Calculated properties

formula	symmetry	case	theory	remark	result	lab value
Ti2NbVSi8	Pmm2	-	PBE	-	lattice constant a 3.519 Å; cell length b 3.581 Å; length of lattice vector c 13.54 Å; crystallographic density D_x 4.519 g/cm³; mean nearest-neighbour distance 2.502 Å	-
hexagonal Laves phase Fe₂Ti	-	(112̄0)-plane biaxial strain: +1%	PBEsol	-	electronic density of states near the Fermi level (within about 0.4 eV) 1.306 states/eV per atom; electron spin polarization in an energy window around E_F -9.02 %; largest atomic spin magnetic moment 0.949 μ_B; strain-induced change in total energy 2.252 meV atom⁻¹; average in-plane stress (tensile positive) 3.361 GPa	Fe2Ti (P63/mmc): ordered moment = 1.4 μB (for Fe, the largest, on the 6h site, at 4 K)
TaLaBa₂O₆	No. 12	-	PBEsol	-	Debye temperature from elastic constants 329.6 K	-
Fe₂LiOF₅	No. 7	-	r2SCAN	-	largest atomic spin magnetic moment 4.130 μ_B	-
sulvanite-type copper tantalum selenide	-	+1.6% strain applied along the [111] axis	optB88-vdW	-	reciprocal of the direction-averaged inverse hole effective mass 0.663 m_0; strain-induced change in total energy 0.781 meV atom⁻¹; σ (uniaxial, tension positive) 0.739 GPa	-
Sb₂B₃N₅	No. 160	under uniaxial strain of +2% in the [0001] direction, other dimensions fixed	LAK	-	electronic density of states near the Fermi level (within about 0.2 eV) 0.301 states/eV per atom	-
γ-gallium(II) selenide	-	(0001)-plane biaxial strain: +1%	optB88-vdW	-	cell volume per atom 26.5 Å³/atom	unstrained GaSe (P63/mmc): volume = 24.13 Å³/atom (diffraction)
Sc₅BN₆	No. 156	-	PBEsol	doubtful	reciprocal of the direction-averaged inverse hole effective mass 2.770 m_0	-
InPtCe	No. 189	(0001)-plane biaxial strain: +0.5%	SCAN	-	electronic density of states near the Fermi level (within about 0.2 eV) 1.103 states/eV per atom	-
LiZnP	F-43m	+1.5% uniaxial strain along [110]	SCAN	-	reciprocal of the direction-averaged inverse hole effective mass 0.243 m_0; strain-induced change in total energy 1.443 meV atom⁻¹; σ (uniaxial, tension positive) 1.993 GPa	-
strontium titanium oxide	No. 194	(0001)-plane biaxial strain: +3.6%	PBE	-	m_e* 0.68 m_0	SrTiO3 (Pm-3m): electron mass = 1.8 mₑ (roughly, a density-of-states mass, at light doping, below 9 K, from the electronic specific heat, on Nb-doped single crystals)
PbGe₃Se₄	No. 8	-	PBEsol	-	lattice constant a 11.51 Å; cell length b 8.064 Å; length of lattice vector c 4.075 Å; crystallographic density D_x 6.510 g/cm³; mean nearest-neighbour distance 2.694 Å; β (conventional cell) 91.06 degrees	-